Calculated properties

When the (110) surface of PdSn4 (space group Ccce) (8.4 Å film) is calculated with PBE (remark: doubtful: it includes the strain energy of another functional's geometry), the surface energy γ is 0.49 J/m^2. We ran LDA on orthorhombic WVO4 (tungsten vanadium oxide) (space group Cmmm) and found that its lowest ω_opt(Γ) (< 0 if imaginary) is 140.2 cm-1. When a sheet of GaSbTe3 (space group R3m) (1 layer) is calculated with PBEsol+D3(BJ) (remark: doubtful), the work function is 4.81 eV. When the MgSiO3 perovskite(100) surface (9.9-Å-thick slab) is calculated with PBEsol, the ⟨d_NN⟩ is 1.791 angstrom, the film thickness (nucleus to nucleus) is 9.364 angstrom and the shortest interatomic distance is 1.669 angstrom. We ran PBE on the (11-20) surface of LiAuSn (space group P63/mmc) (7.1 Å film) and found that its surface energy γ is 0.65 J/m^2. We ran PBE on the (10-10) surface of HfZr2N3 (space group P-3m1) (11.2 Å film) and found that its density of states within about 0.2 eV of the Fermi energy is 0.373 states/eV per atom. We ran SevenNet-l3i5 (machine-learned potential) on the (100) surface plane of orthorhombic ZrTiSi2 (zirconium titanium silicide) (space group Pmn2_1) (7.4-Å-thick slab) and found that its surface energy γ is 1.81 J/m^2. We ran PET-OMat-S (machine-learned potential) on the rhombohedral GaBP2(11-20) surface (space group R3m) (7.1-Å-thick slab) and found that its surface energy γ is 0.61 J/m^2. We ran PBEsol on the orthorhombic Ir-Co compound Ir2Co(100) surface (space group Immm) (6.7-Å-thick slab) and found that its magnetization M is 0.57 μB per atom. When monoclinic InGa2Al3P5N (space group Cm) is calculated with PBE, the InGa2Al3P6–InGa2Al3N6 mixing energy (P1 endmembers as reference) is 100.4 meV per atom. We ran PBE on the alpha-Co(0001) surface (6.0-Å-thick slab) and found that its work function is 4.97 eV. Measurements on it find a work function of 5.1 eV (hcp, (0001) face, 300 K, photoemission). We ran PBEsol on the (010) surface plane of orthorhombic PdNiSi2 (palladium nickel silicide) (space group Pmc2_1) (5.8-Å-thick slab) and found that its ⟨d_NN⟩ is 2.326 angstrom, its film thickness (nucleus to nucleus) is 4.711 angstrom and its shortest interatomic distance is 2.292 angstrom. When YCo3NiB (space group P6/mmm) is calculated with PBEsol, the heat of formation is -0.36 eV per atom. We ran PBE+D3(BJ) on a freestanding sheet of rhombohedral BiSbTe3 (space group R3m) (N = 3 layers) (remark: doubtful) and found that its ionization energy is 4.68 eV. When the (010) surface plane of orthorhombic TiNb2N3 (titanium niobium nitride) (space group Cmcm) (15.3-Å-thick slab) is calculated with PBEsol, the work function is 3.70 eV. When the (100) surface of AlB2N3 (space group Imm2) (8.2 Å film) is calculated with LAK, the electron affinity χ is 2.95 eV. When the (010) surface plane of orthorhombic Sc4AlInN6 (scandium aluminum indium nitride) (space group Pmmn) (14.2-Å-thick slab) is calculated with PBE, the ionization energy is 3.32 eV. We ran SevenNet-0 (machine-learned potential) on neutral V_Si (site 5 of 10) in monoclinic SnGeSi14 (space group Cm) (32-atom supercell, elemental reference states) and found that its defect formation enthalpy ΔH_f is 1.45 eV. We ran PBEsol on the (010) surface of HfW2TiO8 (space group Cmmm) (6.9 Å film) and found that its density of states within about 0.2 eV of the Fermi energy is 0.568 states/eV per atom. When Si is calculated with PBE0, the computed bandgap is 1.91 eV. Measurements on Si (Fd-3m) find a band gap of 1.12 eV (cubic, 298 K). When orthorhombic CrWN2 (chromium tungsten nitride) (space group Pmm2) is calculated with PBEsol, the density of states within about 0.4 eV of the Fermi energy is 0.628 states/eV per atom. When rhombohedral YInAlGaO6 (space group R3) is calculated with MACE-MPA-0 (machine-learned potential), the bulk modulus is 142 GPa. We ran LDA on the (100) surface of CaMnSi (space group P4/nmm) (7.9 Å film) and found that its density of states within about 0.2 eV of the Fermi energy is 0.731 states/eV per atom, its spin polarization near the Fermi level is -1.42 % and its maximum spin magnetic moment on a single atom is 2.437 μB. We ran PBEsol on the Ag(001) surface (6.2-Å-thick slab) and found that its density of states within about 0.2 eV of the Fermi energy is 0.342 states/eV per atom. When neutral V_Zn (site 2 of 5) in orthorhombic Zn5SSe3Te (space group Imm2) (30-atom supercell, elemental reference states) is calculated with r2SCAN, the defect formation enthalpy ΔH_f is 2.50 eV. We ran PBE on the orthorhombic GeSc2SeTe3(010) surface (space group Imm2) (5.9-Å-thick slab) and found that its electron affinity χ is 4.20 eV. When the (110) surface of zinc-blende InP (space group F-43m) (12.5 Å film) is calculated with vdW-DF2 (remark: doubtful: it includes the strain energy of another functional's geometry), the surface energy γ is 0.61 J/m^2. Experiment gives the (110) surface of InP (F-43m) a surface energy of 0.86 J/m² ((110) face, fracture surface energy). We ran PBEsol on the orthorhombic Ti-Pt-Cu-Al compound TiPtCuAl3(010) surface (space group Amm2) (3.7-Å-thick slab) and found that its work function is 4.00 eV. We ran PBEsol on the tetragonal CuIn2PS2(100) surface (space group I-4m2) (6.0-Å-thick slab) and found that its surface energy γ is 0.66 J/m^2. We ran PBE on neutral La_Al in tetragonal LaAlSi (lanthanum aluminum silicide) (space group I4_1md) (supercell of 30 atoms) and found that its average outward breathing displacement of the defect's nearest neighbours is 0.181 angstrom and its max. displacement of host atoms is 0.266 angstrom. When the (11-20) surface of Ga2AlAs2Sb (space group P3m1) (6.3 Å film) is calculated with PBE+D3(BJ), the ionization energy is 4.98 eV. We ran r2SCAN on triclinic Sn3GeS6Se2 (space group P1) (remark: doubtful) and found that its directionally averaged hole effective mass (harmonic mean) is 0.834 m0.